Sn4In3 [No. 139], silicon at the indium position (SiIn) (next to 8 In and 4 Sn), 1 out of 15; DFT (r2SCAN) (remark: doubtful: it includes the strain energy of another functional's geometry); ΔE_sub 1.0 eV
KRuO4 [I41/a], Cs substituting for K, 1 in 4; WC; mean density of states in a window of roughly ±0.4 eV centred on EF 0.575 states/eV per atom; spin polarization near EF 48.12 %; total magnetization of the cell 3.995 μ_B; maximum local spin moment 0.492 μ_B
AlGa5As2Sb4 [No. 6], silicon at the antimony position (SiSb) (site 2 of 4), doped with 12.5% silicon; SG4; theoretical HOMO-LUMO gap 0.000 eV
Al6Ni3Co2Ru [No. 25], neutral vacancy on the nickel sublattice (VNi) (next to 8 Al, 5 Ni and 1 Ru), cell size N_atoms = 24; vdW-DF2 (remark: doubtful); total magnetization of the cell 0.752 μ_B; maximum local spin moment 0.286 μ_B
GaScY2N [No. 123], neutral vacancy on the gallium sublattice (VGa), cell size N_atoms = 30; hybrid DFT (HSE06); mean density of states in a window of roughly ±0.4 eV centred on EF 0.535 states/eV per atom
magnesium germanium nitride [No. 122], (110) facet, thickness t = 5.0 Å; rev-vdW-DF2 (remark: doubtful: it includes the strain energy of another functional's geometry); surface energy per unit area 2.0 J/m2
yttrium vanadate [No. 63], hafnium at the yttrium position (Hf_Y), 1 out of 6; DFT (r2SCAN); a-axis lattice constant 5.797 Å; lattice parameter b 8.581 Å; lattice parameter c 7.047 Å; average of the 6 shortest interatomic distances from the doping site 2.095 Å; volume change per atom -2.037 %
Cu8U3ScSi8 [No. 107]; PET-OMat-S (machine-learned potential); formation energy from the elements -0.3 eV per atom
Ga5NAs4 [No. 44]; PET-OMAD-S (machine-learned potential); Debye temperature (elastic) 340.4 K
Rh2AuIr13 [No. 8], dopants on nearby sites; hybrid DFT (HSE06); mean density of states in a window of roughly ±0.4 eV centred on EF 0.689 states/eV per atom
Co2RhHf3 [No. 65], (100) facet, thickness t = 4.5 Å; DFT (r2SCAN); mean nearest-neighbor separation 2.540 Å; distance between the top and bottom atomic planes of the slab 2.394 Å; minimum interatomic distance 2.509 Å
Ni3MnSe4 [No. 215], sulfur at the selenium position (SSe), 1 out of 16; DFT (r2SCAN); ΔE_sub -0.4 eV
InGaPSb [Cm], neutral In vacancy (next to 1 P and 3 Sb), 36-atom cell, from the pure elements; DFT (LDA) (remark: doubtful: it includes the strain energy of another functional's geometry); E_form 2.3 eV
mercury(I) tungstate [No. 15]; DFT (PBEsol); a-axis lattice constant 8.732 Å; lattice parameter b 11.53 Å; lattice parameter c 4.929 Å [experiment: a = 8.73, b = 11.476, c = 4.932 Å (diffraction cell quoted from ICSD 90085, on the paper's own axes)]
RhNb4 [No. 166]; HSE12; mean density of states in a window of roughly ±0.4 eV centred on EF 0.562 states/eV per atom
In6Mg5Sr [No. 65], (010) facet, thickness t = 7.1 Å; DFT (r2SCAN); mean density of states in a window of roughly ±0.2 eV centred on EF 0.530 states/eV per atom
cadmium(II) iodide, silver at the cadmium position (AgCd) in a sheet, 1 out of 16; AM05; E_vac − EF 5.8 eV
PtBa2As2 [No. 12]; DFT (PBEsol); formation energy from the elements -1.0 eV per atom
BeH2O2 [No. 19], arsenic at the oxygen position (AsO) (site 2 of 2), 1 out of 16; r²SCAN+D3(BJ)-ATM; ΔE_sub 7.1 eV
Au2Zn3 [P-3m1], (10-10) surface, 11.1 Å film; GAM; mean density of states in a window of roughly ±0.2 eV centred on EF 0.319 states/eV per atom
CoHf3Ge2 [No. 62]; DFT (r2SCAN); a-axis lattice constant 10.57 Å; lattice parameter b 3.855 Å; lattice parameter c 10.42 Å; density 11.57 g cm⁻³; mean nearest-neighbor separation 2.506 Å; minimum interatomic distance 2.362 Å
In5N2As3 [No. 8], sulfur at the nitrogen position (SN), 1 out of 6; DFT (PBEsol); mean density of states in a window of roughly ±0.4 eV centred on EF 0.138 states/eV per atom
Ti3GeO8 [No. 115], neutral vacancy on the oxygen sublattice (VO) (site 2 of 4), cell size N_atoms = 48; DFT (r2SCAN) (remark: doubtful); total magnetization of the cell 0.439 μ_B; maximum local spin moment 0.033 μ_B
AlNbCN [P3m1], (11-20) surface, 8.1 Å film; DFT (LDA); E_vac − EF 3.8 eV